Calculated properties

Na6GeTe (P-6m2)
functional: optB88-vdW
cell volume per atom: 29.3 Å³ per atom

RuNi3Si4 (Pm)
functional: SevenNet-0 (machine-learned potential)
bulk modulus B0: 167 GPa

Nb2MnB2 (P4/mbm), spin polarisation off
functional: PBE
density of states within about 0.2 eV of the Fermi energy: 0.623 states/eV per atom

KBiHf2O6 (Amm2), +1.5% biaxial strain in (100), no Poisson relaxation
functional: PBEsol
remark: doubtful
electron effective mass: 1.12 m0

wurtzite cadmium telluride
functional: PBE+D3
lowest ω_opt(Γ) (< 0 if imaginary): 14.45 cm-1

Al3B3As4P2 (Amm2)
functional: PBE+D3(BJ)
formation enthalpy: 0.41 eV/atom

β1-NiZn, uniaxial strain ε = -0.5% along [110]
functional: WC
cell volume per atom: 11.5 Å³ per atom
experiment: unstrained NiZn (P4/mmm): volume 12.19 Å³/atom (diffraction)

Sn2GeSi7 (Imm2)
functional: r²SCAN
remark: doubtful: the gap is so narrow that the bands may be crossed or inverted
calculated direct band gap: 0.091 eV

SrLa (Cmmm)
functional: r²SCAN
density of states within about 0.4 eV of the Fermi energy: 1.547 states/eV per atom
frequency of the highest optical mode at Γ in the computed cell: 95.43 cm-1

MnOsSn (P63/mmc)
functional: PBEsol
remark: doubtful
unit-cell parameter c: 5.400 angstrom

zincochromite (zinc chromite)
functional: PBEsol
remark: not the ground state
lowest ω_opt(Γ) (< 0 if imaginary): 175.1 cm-1

Sr2TiSnO6 (Fm-3m)
functional: MACE-MPA-0+D3(BJ) (machine-learned potential)
formation enthalpy: -2.94 eV/atom

AuCoAs2 (P-3m1)
functional: PBE
cell volume per atom: 17.1 Å³ per atom

SnVS3Se (P3m1), at 6 gigapascals
functional: LDA (VWN)
net magnetic moment μ: 0.00 μ_B/atom

WMo3S8 (P-6m2)
functional: PBE+D3(BJ)
cell volume per atom: 17.3 Å³ per atom

Ag5CuSn2 (Pmm2), uniaxial strain ε = +1% along [010]
functional: PBE
density of states within about 0.2 eV of the Fermi energy: 0.286 states/eV per atom
strain energy per atom: 0.290 meV atom⁻¹
uniaxial tensile stress (negative in compression): 0.601 GPa

CoCu (P-6m2)
functional: PBEsol
formation enthalpy: 0.16 eV/atom

Al4P2AsSb (P-42m)
functional: SevenNet-0 (machine-learned potential)
formation enthalpy: -0.46 eV/atom

Tl2Ti3MnO9 (C2/m)
functional: PBE+U
formation enthalpy: -2.66 eV/atom

Ba3Zr3Sn2C2 (P-4m2)
functional: RPBE
formation enthalpy: -0.04 eV/atom

zinc-blende GaP (F-43m), +4.5% shear strain between [110] and [001]
functional: GFN1-xTB (tight binding)
strain energy per atom: 7.017 meV atom⁻¹
τ: 2.239 GPa

rock-salt GaN (Fm-3m)
functional: PET-MAD-S 1.6 (machine-learned potential)
remark: without LO-TO splitting
top zone-centre optical mode: 267 cm-1
experiment: GaN (F-43m): highest zone-centre phonon 552 cm⁻¹

GaAlPSb (Pmm2)
functional: MACE-MPA-0 (machine-learned potential)
cell volume per atom: 24.8 Å³ per atom

Pb2YTaF12 (C222)
functional: PBE0@PBE
calculated direct band gap: 7.020 eV

LaEuP2O8 (I-4m2), +2% biaxial strain parallel to (110)
functional: PET-OMat-S (machine-learned potential)
cell volume per atom: 13.9 Å³ per atom

stannite Cu2HgSnSe4 (I-42m), uniaxial ε_[001] = +4.5%, ε⊥ = 0
functional: SevenNet-l3i5 (machine-learned potential)
strain energy per atom: 10.38 meV atom⁻¹
uniaxial tensile stress (negative in compression): 2.831 GPa

niobium dioxide (I41/amd)
functional: r²SCAN
remark: doubtful: it includes the strain energy of another functional's geometry
energy relative to the rutile phase: 33.05 meV atom⁻¹

NaCuS (P4/nmm), +3% biaxial strain parallel to (001)
functional: LDA
harmonic mean of the directional hole effective masses: 0.293 m0
strain energy per atom: 8.478 meV atom⁻¹
average in-plane stress (tensile positive): 2.849 GPa

Pb3BPO3 (P63/mmc)
functional: PBEsol
bulk modulus B0: 52 GPa

ordered AlAs0.25P0.75 (P-43m)
functional: PBE+D3(BJ)
bulk modulus B0: 83 GPa

Mg2Hg2TeSe3 (R3m)
functional: PBEsol
lowest ω_opt(Γ) (< 0 if imaginary): 18.00 cm-1

SrSnNb2O6 (P4/mmm)
functional: PW91
density of states within about 0.2 eV of the Fermi energy: 0.346 states/eV per atom